DFT results

Calculations on BaInS2Br (C2221) with r²SCAN+rVV10 yield an E$_{f}$ of -1.6 eV per atom. Calculations on the Zr-Cu-Al compound ZrCuAl (R-3m, rhombohedral) with r²SCAN yield an E$_{f}$ of -0.4 eV per atom. Calculations on trilithium heptaphosphide (R3m, rhombohedral) with r²SCANh yield an E$_{f}$ of -0.4 eV per atom. Calculations on Li2V5F12 (P312) with GGA-PBE yield an E$_{f}$ of -2.5 eV per atom. Calculations on U3NbSb5 (P63/mcm) with r²SCAN yield an E$_{f}$ of -0.6 eV per atom. Calculations on lead platinum oxide (Pb$_{2}$PtO$_{6}$) (Pmn2$_{1}$, orthorhombic) with r²SCAN yield an E$_{f}$ of -0.8 eV per atom. Calculations on Sb$_{2}$TeSe$_{2}$ (R3m, rhombohedral) with rev-vdW-DF2 yield an E$_{f}$ of -0.2 eV per atom. In experiments on Ca5Si3 (I4/mcm), the formation enthalpy is -442 kJ/mol, or -0.573 eV per atom (give or take 0.036, at 298 K, from vapour pressures by Knudsen effusion). Calculations on calcium silicide (Ca$_{5}$Si$_{3}$) (I4/mcm, tetragonal) with r²SCAN yield an E$_{f}$ of -0.6 eV per atom.